Simulation summary

According to PBEsol, the CoNi(101̄0) surface (R3̄m) (5.6 Å thick film) has a density of electronic states g(E) within roughly 0.2 eV on either side of the Fermi level of 1.412 states/eV per atom, a spin polarisation near the Fermi level of -78.47 % and a largest atomic spin magnetic moment of 1.844 μ_B. At the LDA level, a (11-20) film of AlAs₃GaIn (~8 Å thick, indexed on the ordered crystal's axes) shows a lattice constant a of 7.050 Å, a b of 9.999 Å, an average nearest-neighbor distance of 2.451 Å and a thickness between the outermost atoms of 7.028 Å. According to PBE, a (111) film of Fe₃Ge (ca. 8 Å thick, outermost iron exchanged for osmium) has a density of electronic states g(E) within roughly 0.2 eV on either side of the Fermi level of 1.132 states/eV per atom, a spin polarisation near the Fermi level of -23.65 % and a largest atomic spin magnetic moment of 2.176 μ_B. According to PBE+D3(BJ), a sheet of rhombohedral moly disulfide (2-layer slab) has a calculated smallest direct gap of 1.702 eV. At the PBE level, C substituting for N in Cu2NF (P-4m2) (12.5% C) shows a density of electronic states g(E) within roughly 0.4 eV on either side of the Fermi level of 0.333 states/eV per atom. At the WC level, Cu₄NaOS₃ (P3m1) (remark: doubtful: it includes the strain energy of another functional's geometry) shows a ΔH_mix relative to NaCu₄S₄ (P3̄m1) and NaCu₄O₄ (P3̄m1) of 36.86 meV/atom. At the PBE+D3(BJ) level, GaInS₃ (Cm) shows a calculated smallest direct gap of 1.085 eV. In the lab, GaInS3 (P61) shows a band gap of 2.73 eV (imaging spectroscopic ellipsometry). At the PBE level, the CaF₄Zn(001) surface (I4₁/a) (11.2 Å thick film) shows an average nearest-neighbor distance of 2.009 Å, a slab thickness d between the centres of the outermost atoms of 10.34 Å and a smallest interatomic separation of 1.923 Å. According to MS2, substitutional I on the S site (IS) in P₂S₃Y₄ (P6̄m2) (1/9 substitution) (remark: doubtful: it includes the strain energy of another functional's geometry) has an energy of substitution of 2.66 eV. According to HSE06@PBE, the AsKMg(100) surface (P4/nmm) (4.6 Å thick film) has an electron affinity χ of 1.53 eV. According to PBEsol, substitutional Sn on the Al site (SnAl) in AlGaO₆Sc₂ (R3) (1/4 substitution) has a total magnetization of the cell of 0.924 μ_B and a largest atomic spin magnetic moment of 0.291 μ_B. At the r²SCAN level, the (001) surface of W2MoSi6 (C222) (19.8 Å film) shows an average nearest-neighbor distance of 2.518 Å, a slab thickness d between the centres of the outermost atoms of 17.69 Å and a smallest interatomic separation of 2.433 Å.